Computed values

Within HSE03, AlZnCo2Rh2Ti2 (space group No. 115) is found to have a DOS near EF (about ±0.4 eV) of 0.487 states/eV per atom.
MgZnGa2Al2O8 (space group Imm2) was studied in evGW0@r2SCAN, where its E_onset (α = 10 μm⁻¹) equals 7.041 eV, its reflectance (589 nm) equals 6.828 %, its n(589 nm) equals 1.708, its extinction coefficient κ (λ = 589 nm) equals 0.000, its n(193 nm) equals 1.975 and its extinction coefficient κ (λ = 193 nm) equals 0.026.
MoO3-II (space group No. 11) (under +4.5% shear between [100] and [010]) was studied in rev-vdW-DF2 (remark: doubtful), where its hole effective mass (harmonic mean over directions) equals 1.774 mₑ.
Experiment gives unstrained SiO2 (P3121) a volume of 12.58 Å³/atom (diffraction). Within non-SCC DFTB (tight binding), β-cristobalite SiO2 (space group I-42d) (+1.2% biaxial strain in the (100) plane) is found to have a V/N of 14 Å³ per atom.
Within hybrid DFT (HSE06), In2AlGa3Cd2 (space group No. 12) is found to have a DOS near EF (about ±0.2 eV) of 0.324 states/eV per atom.
Within DFT (LDA), MgPb3S4 (space group No. 65) (remark: doubtful: the gap is so narrow that the bands may be inverted) is found to have an electron effective mass of 0.15 mₑ.
SbP5 (space group No. 8) (under biaxial strain of -3% in the (001) plane) was studied in HSE06+D3(BJ), where its calculated electronic band gap equals 0.0 eV.
Within r2SCAN+D3(BJ), TaNbS4 (space group P-3m1) (+2% biaxial strain in the (0001) plane) is found to have a strain along the (0001) plane normal of -0.610 %.
Within DFT (r2SCAN), CdZnNaKSbAs (space group No. 156) is found to have a V/N of 28 Å³ per atom.
Within DFT (r2SCAN), PbCsSiO3F (space group No. 187) is found to have an electron effective mass of 0.90 mₑ.
Within r2SCAN-L, IrPdSi (space group P4/nmm) is found to have a ΔEf of -0.3 eV per atom.
BaSrY2O5 (space group P-1) (-1.5% biaxial strain in the (001) plane) was studied in PET-OMat-S (machine-learned potential), where its V/N equals 17 Å³ per atom.
In the lab, C30H12O4 (P-1) shows an optical gap of 2.2 eV (film, UV-vis absorption onset). Within HSE06+D3, C30H12O4 (space group P-1) (at 6 GPa) is found to have a calculated electronic band gap of 1.7 eV.
CsAlSe2 (space group Immm) (at 8 GPa) was studied in hybrid DFT (HSE06), where its cell parameter a equals 5.748 Å, its b-axis length equals 6.940 Å, its cell parameter along the c axis equals 10.49 Å, its volumetric mass density equals 5.043 g/cm^3, its average distance from each atom to its closest neighbor equals 2.579 Å and its average nearest-neighbor distance at the 2-coordinate Se site equals 2.340 Å.
Within DFT (r2SCAN), Mg2TlCsSb2 (space group No. 164) is found to have a lowest optical phonon frequency at Γ (imaginary shown as negative) of 43.19 cm⁻¹.
Within r2SCAN-L, SiC (space group P3m1) is found to have a relative energy E_rel (reference: P63mc structure) of 1.04 meV per atom.